Calculated properties

* MAX-phase Ta2GaC: DFT-r2SCAN G 121.9 GPa, Young's modulus 307 GPa
* CdFe2O4 spinel ferrite, gap: HSE06, wavelength: 589, thickness: 30: r2SCAN+U with independent particles and HSE06's gap, where absorption reaches 1 per μm (remark: by direct transitions alone, 0.08 eV above the indirect gap) E(α = 1 μm⁻¹) 3.47 eV
* antifluorite rubidium sulfide (Fm-3m): HSEsol calculated energy band gap 2.93 eV
* YPd3Se4 (Pm-3n): DFT-r2SCAN net magnetic moment μ 0.00 μB/atom
* rhombohedral Ag6CrCl12 (R-3): r2SCAN+rVV10 E_form -0.81 eV/atom
* tetragonal In2GeTe (I-42d): DFT-r2SCAN G 21 GPa, Young's modulus 54 GPa
* tetragonal SrAsBr (P4/nmm): r2SCAN+rVV10, with independent particles extinction coefficient k of the film at 248 nm 0.83, film refractive index at 248 nm 2.10
* monoclinic Sc2Rh3Ge5(20-1) (C2/c): DFT-PBEsol work function Φ 4.43 eV
* SrZn2P2 (P-3m1), temperature: 300, mass of: Zn, mass: 24.3: Boltzmann equation in r2SCAN+rVV10, with Zn's mass set to 24.3 share of κ_lat due to interband phonon tunnelling at room temperature (r2SCAN, Boltzmann equation, mass substitution on one element) 1.62 %, r2SCAN BTE 4ph share of heat-carrying phonon scattering at room temperature with mass substitution on one element 5.2 %, phonon MFP at 50% κL accumulation at room temperature from the r2SCAN BTE with the atomic mass of one element modified 51.2 nm, κph,a (300 K, r2SCAN BTE, modified mass for one atomic species) 9.48 W m-1 K-1, κl,b (300 K, BTE, r2SCAN, mass substitution on one element) 9.48 W m-1 K-1, lattice thermal conductivity along the c axis at room temperature (BTE, r2SCAN, one element's mass modified) 6.76 W m-1 K-1
* orthorhombic CaB4 (calcium tetraboride) (Pnma): DFT-r2SCAN G 139 GPa, Young's modulus 321 GPa
* tetragonal CdGa2Se4 (cadmium gallium selenide) (I4/m): r2SCAN+rVV10 calculated smallest direct gap 1.62 eV [expt.: CdGa2Se4 (thiogallate, I-4): smallest direct gap 2.32 eV (300 K, allowed transition, optical)]
* rhombohedral Ba3NiO4(10-14) (R3c): DFT-r2SCAN surface energy 0.73 J/m²
* AgZn2AlS4 (I-42m): Boltzmann equation in the hybrid HSE06 relative coherence contribution to the lattice thermal conductivity at room temperature (BTE, HSE06) 1.82 %, ratio of the largest to the smallest principal lattice thermal conductivity at room temperature calculated with the HSE06 hybrid functional 1.36, HSE06 lattice thermal conductivity along the least conductive direction at room temperature 4.12 W m-1 K-1, mean relative phonon linewidth at room temperature (HSE06) 2.1 %, average lattice thermal conductivity at room temperature from the Boltzmann transport equation (HSE06) 5.11 W m-1 K-1
* orthorhombic Na2PtO2 (Immm), temperature: 300, mass of: Na, mass: 85.5: Boltzmann equation in r2SCAN, with Na's mass set to 85.5 directionally averaged κL at room temperature from the r2SCAN phonon BTE with one element's mass altered 12.57 W m-1 K-1, r2SCAN Boltzmann-transport lattice thermal conductivity κl along the best-conducting direction at room temperature after mass substitution on one element 25.51 W m-1 K-1, lattice thermal conductivity along the least conductive direction at room temperature (BTE, r2SCAN, one element's atomic mass modified) 5.39 W m-1 K-1, κL,max/κL,min at room temperature (r²SCAN, BTE, mass of one element modified) 4.74, r2SCAN BTE isotope-pure κph at room temperature, averaged over directions, with one element assigned a different mass 12.62 W m-1 K-1, average frequency-normalised phonon broadening at room temperature from Boltzmann transport in r2SCAN with a modified mass for one element 1.46 %
* orthorhombic Ca2ZnO3 (Cmc21): G₀W₀@r2SCAN, before the exciton one-shot GW bandgap before subtracting the exciton binding energy 4.65 eV
* hexagonal Ti3PdC2 (P63/mmc): DFT-r2SCAN bulk modulus B0 198 GPa
* eta-carbide W4Ni2C: DFT-r2SCAN width of the photon-energy interval showing hyperbolic behaviour 0.00 eV, C* (CIE L*C*h) 4, lightness L* 79.5, a* value 0.00, b* value 4, lowest principal plasma energy 3.66 eV
* In4AsP3 (Amm2): DFT-r2SCAN theoretical density 4.93 g cm⁻³, energy above the convex hull of competing phases 5 meV atom⁻¹, cohesive energy of the solid 3.20 eV/atom
* tetragonal Li2YSi2 (I4/mmm): r2SCAN+rVV10 theoretical density 2.94 g cm⁻³, energy above the convex hull of competing phases 24 meV atom⁻¹, cohesive energy of the solid 3.98 eV/atom, D(EF) 0.23 per eV per atom
* wurtzite-stannite Cu2MgSiSe4: HSEsol E_form -0.70 eV/atom
* tetragonal In2GeS (I-42d): TASK TASK-calculated energy separation between the lowest direct gap and the fundamental gap 0.00 eV
* monoclinic Na2ZnSiO4 (sodium zinc orthosilicate) (Pc): Boltzmann equation in r2SCAN wave-like tunneling fraction of the lattice thermal conductivity at room temperature from the Boltzmann transport equation with r2SCAN 6.72 %, κL anisotropy (max/min) at room temperature from the r²SCAN phonon BTE 1.60, lattice thermal conductivity along the least conductive direction at room temperature (BTE, r2SCAN) 4.21 W m-1 K-1, r2SCAN BTE mode-averaged phonon linewidth normalized by frequency at room temperature 2.57 %, directionally averaged lattice thermal conductivity κL at room temperature from the r2SCAN phonon BTE 5.36 W m-1 K-1, direction-averaged κL (r2SCAN, 300 K, 20 nm grains) 2.08 W m-1 K-1
* tetragonal TaCo2B2 (I4/mmm): DFT-r2SCAN G 202 GPa, Young's modulus 499 GPa
* SrCu5P3 (Cmcm), (113) surface: DFT-r2SCAN surface energy 0.84 J/m²
* cubic NaTaN2(100) (Fd-3m): r2SCAN+rVV10 ionisation energy 4.03 eV
* tetragonal CoGa4Al (I4/mcm): DFT-r2SCAN volume per atom 15.3 Å³ per atom
* ilmenite-type magnesium metastannate: DFT-HSE06 calculated energy band gap 4.56 eV [expt.: MgSnO3 (phase not stated): optical gap 3.38 eV (film, direct allowed, spray-deposited from 1:1 Mg:Sn solution, annealed at 500 C, Tauc plot)]
* CrB-type strontium monosilicide: optB86b-vdW E_form -0.54 eV/atom [expt.: formation enthalpy -103.4 kJ/mol (powder, 298 K, Knudsen effusion mass spectrometry and weight loss)]
* Ba2IrO3 (Immm): r2SCAN, harmonic r2SCAN frequency of the lowest optical mode at Γ (negative values denote imaginary frequencies) 83 cm^-1, ω_max(Γ) (r2SCAN, no LO-TO splitting) 695 cm^-1, lowest phonon frequency at cell-doubling wave vectors from r2SCAN (negative values denote imaginary modes) 46 cm^-1, largest imaginary phonon frequency (r2SCAN, given as negative, 0 if none) 0 cm^-1, maximum phonon frequency (r2SCAN) 791 cm^-1, r2SCAN phonon frequency averaged over all modes 244 cm^-1
* monoclinic SrCaYBiO6 (P21): r2SCAN with independent particles and HSE06's gap, where absorption reaches 1 per μm (remark: by direct transitions alone, 0.32 eV above the indirect gap) E(α = 1 μm⁻¹) 4.15 eV
* rhombohedral Sc2BiTe (R-3m): DFT-r2SCAN middle principal plasma frequency normalised by the highest 0.98, flat-surface absorptance averaged over the solar spectrum 59 %, light transmittance τv of a layer of thickness 10 nm under daylight illumination 39 %, −ε1/ε2 at 800 nm 0.00, R at 800 nm 34 %, reflectance contrast between polarisations at 800 nm 0 points
* smithsonite (zinc carbonate): DFT-r2SCAN a-axis lattice thermal conductivity at room temperature (r2SCAN, phonon BTE) 5.16 W m-1 K-1, κ_lat,b (300 K, BTE, r2SCAN) 5.16 W m-1 K-1, r2SCAN BTE lattice thermal conductivity along c at room temperature 5.47 W m-1 K-1, Λ50 at room temperature (phonon BTE, r2SCAN) 13.7 nm, isotropic average of the lattice thermal conductivity tensor at room temperature without isotopic disorder (phonon Boltzmann equation, r2SCAN meta-GGA) 5.34 W m-1 K-1, 4-phonon to total scattering rate ratio for heat-carrying modes (phonon BTE, r2SCAN, 300 K) 8.0 % [expt.: thermal conductivity 2.56 W/(m K) (smithsonite, 298 K), thermal conductivity 3.47 W/(m K) (polycrystal, 308 K, Birch-type apparatus on machined disks)]